DFT results

We ran HSE06 on Sc3InS6 (space group I4_1/amd) and found that its volume is 23.0 Å³ per atom. We ran rev-vdW-DF2 on NbSe5 (space group Cmcm) and found that its volume is 24.8 Å³ per atom. We ran HSE06+D3 on Lu2SeS2 (space group Immm) and found that its volume is 24.7 Å³ per atom. We ran r2SCAN on BiGaSe3 (space group P21/m) and found that its volume is 30.2 Å³ per atom. When SrTa2O6 (space group C2/c) is calculated with r²SCAN+rVV10, the volume is 12.7 Å³ per atom. When SrTa2O6 (Pnma) is measured, the volume is 13.12 Å³/atom (diffraction). We ran r2SCAN on Zr3Rh3Ga (space group Cmcm) and found that its volume is 18.0 Å³ per atom. When RbBa2Ta3O10 (space group P4/mmm) is calculated with r²SCANh, the volume is 15.3 Å³ per atom. We ran r2SCAN on Ba3SrLu2Bi2O12 (space group P-4m2) and found that its volume is 15.4 Å³ per atom. When Ru2GeP (space group P2_1/c) is calculated with r2SCAN, the volume is 14.0 Å³ per atom. We ran r2SCAN on Cu2InS3 (space group Cc) and found that its volume is 19.8 Å³ per atom. When Cu2ZnSiSe2S2 (space group P1) is calculated with r2SCAN, the volume is 19.5 Å³ per atom. We ran r2SCAN on Ba3In (space group Pnma) and found that its volume is 53.0 Å³ per atom. We ran r2SCAN on Hf3As2 (space group Pnma) and found that its volume is 19.4 Å³ per atom. We ran HSE06 on Bi2(SO4)3 (space group R-3) and found that its volume is 17.5 Å³ per atom. We ran r2SCAN on NdCoAl4 (space group Pmma) and found that its volume is 17.5 Å³ per atom. We ran r2SCAN on Er3Ni3Cu (space group Cmcm) and found that its volume is 17.7 Å³ per atom. When Pt2RhGe (space group Fmmm) is calculated with r2SCAN, the volume is 14.8 Å³ per atom. We ran r²SCAN+rVV10 on BiPdSe (space group F-43m) and found that its volume is 23.2 Å³ per atom. We ran HSE06 on wurtzite ZnTe (space group P63mc) and found that its volume is 29.1 Å³ per atom. In the lab, it shows a volume of 27.59 Å³/atom (diffraction). We ran r2SCAN on Ag6GeO4(SO4) (space group I4_1/amd) and found that its volume is 13.9 Å³ per atom. Measurements on Ag6GeO4(SO4) (I41/amd) find a volume of 14.42 Å³/atom (diffraction). When Ba3W2O9 (space group R-3c) is calculated with r2SCAN, the volume is 14.9 Å³ per atom. As measured, it has a volume of 14.77 Å³/atom (diffraction). When MgHfBr6 (space group R3) is calculated with r²SCAN+U, the volume is 31.7 Å³ per atom. We ran r2SCAN on YRh3Si2 (space group Imma) and found that its volume is 15.7 Å³ per atom. When Nd3InC (space group Pm-3m) is calculated with r2SCAN, the volume is 27.0 Å³ per atom. Experiment gives Nd3InC (Pm-3m) a volume of 26.01 Å³/atom (diffraction). When Ba4SbCl5 (space group Immm) is calculated with HSEsol, the volume is 36.8 Å³ per atom. When Tl2BeSnTe4 (space group I-42m) is calculated with r²SCAN+rVV10, the volume is 30.7 Å³ per atom. We ran r2SCAN on Nd2Co2In (space group Cmmm) and found that its volume is 22.8 Å³ per atom. When Zr3HgO (space group Pm-3m) is calculated with r²SCAN+rVV10, the volume is 17.7 Å³ per atom. We ran PBEsol on ZrTa3N4 (space group Pm-3m) and found that its volume is 10.8 Å³ per atom. When Ag3Sb (space group Fm-3m) is calculated with r2SCAN, the volume is 19.8 Å³ per atom. Experiment gives Ag3Sb (Pmm2) a volume of 18.69 Å³/atom (diffraction). When fingerite (Cu11V6O26) is calculated with r²SCAN+U, the volume is 11.4 Å³ per atom. Experimentally, it has a volume of 11.49 Å³/atom (diffraction). When NaCu2NbS4 (space group Ama2) is calculated with r2SCAN, the volume is 23.9 Å³ per atom. As measured, NaCu2NbS4 (Ama2) has a volume of 23.40 Å³/atom (150 K, diffraction).